{"compound": "V7Fe", "space_group": "I4/mmm", "method": "DFT (PBEsol)", "computed band gap [eV]": 0.00}
{"compound": "orthorhombic Lu2ZnNi2", "space_group": "#71", "system": "ε = -4.5% along [100], all other strain components zero", "method": "HISS", "computed band gap [eV]": 0.00}
{"compound": "BaScSnF", "space_group": "P4/nmm", "method": "B1WC", "computed band gap [eV]": 1.11}
{"compound": "rhombohedral TiNi4", "space_group": "#166", "method": "HSE06 hybrid DFT", "remark": "doubtful: the cell isn't fully relaxed", "computed band gap [eV]": 0.00}
{"compound": "C26H18N4Ni", "space_group": "Cmc21", "system": "at 1 GPa", "method": "HSE06 hybrid DFT", "computed band gap [eV]": 2.17}
{"compound": "hexagonal NbMo3Co3", "space_group": "#187", "system": "uniaxially strained by -0.75% along [11-20]", "method": "EV93", "computed band gap [eV]": 0.00}
{"compound": "RuPt5", "space_group": "C2/m", "system": "at 16 GPa", "method": "HSE06 hybrid DFT", "computed band gap [eV]": 0.00}
{"compound": "tetragonal U2Pt2Sn", "space_group": "#127", "method": "DFT (PBEsol)", "computed band gap [eV]": 0.00, "lab value": "U2Pt2Sn (P42/mnm): band gap 0 eV (a metal, no gap)"}
{"compound": "SrRu2GeAs", "space_group": "Cm", "method": "r2SCAN meta-GGA", "computed band gap [eV]": 0.00}
{"compound": "Rb2VBr5", "space_group": "I4mm", "system": "-2.4% uniaxial strain along [001], other dimensions held", "method": "WC", "computed band gap [eV]": 0.00}
{"compound": "triclinic HgInBr4", "space_group": "#2", "system": "in the HgGaBr4 lattice", "method": "GW (G0W0 from r2SCAN)", "computed band gap [eV]": 3.94}
{"compound": "triclinic C10H8Br2Cl2N2Pd", "space_group": "#2", "method": "HISS+SOC", "computed band gap [eV]": 4.64}
{"compound": "orthorhombic Mo2Mn3Al", "space_group": "#65", "method": "r2SCAN meta-GGA", "computed band gap [eV]": 0.00}
{"compound": "rutile HfO2", "space_group": "P42/mnm", "method": "rev-vdW-DF2", "computed band gap [eV]": 3.98, "lab value": "HfO2 (monoclinic, P21/c): band gap 5.31 eV (powder, 300 K, diffuse reflectance)"}
{"compound": "tetragonal In4N2AsSb", "space_group": "#115", "system": "uniaxially strained by +1.5% along [100]", "method": "HSE06 hybrid DFT", "computed band gap [eV]": 0.00}
{"compound": "rhombohedral Li5HF4", "space_group": "#166", "system": "+1.5% (0001) biaxial strain", "method": "DFT-LDA", "computed band gap [eV]": 4.94}
{"compound": "trigonal VWSiC3", "space_group": "#156", "method": "HSE12s", "computed band gap [eV]": 0.00}
{"compound": "tetragonal EuZnSbF", "space_group": "#129", "system": "under +2.25% shear between [001] and [100]", "method": "r2SCAN meta-GGA", "computed band gap [eV]": 0.00}
{"compound": "CaInI3", "space_group": "R3m", "method": "DD-r2SCANH", "computed band gap [eV]": 5.13}
{"compound": "HMnOCl", "space_group": "Cmc21", "method": "evGW@r2SCAN", "computed band gap [eV]": 6.02}
{"compound": "rhombohedral ScTlS2", "space_group": "#166", "method": "HSE06 hybrid DFT", "computed band gap [eV]": 1.30, "lab value": "ScTlS2 (P63/mmc): band gap 1.51 eV (optical)"}
{"compound": "tetragonal Ge6Si3C", "space_group": "#119", "method": "DFT (PBEsol)", "computed band gap [eV]": 0.00}
{"compound": "tetragonal NaGaTe2", "space_group": "#115", "system": "-1% (001) biaxial strain", "method": "HSE06 hybrid DFT", "computed band gap [eV]": 1.14}
{"compound": "Co6GaAl5", "space_group": "Cmmm", "system": "-0.5% biaxial strain in the (001) plane", "method": "HISS", "computed band gap [eV]": 0.00}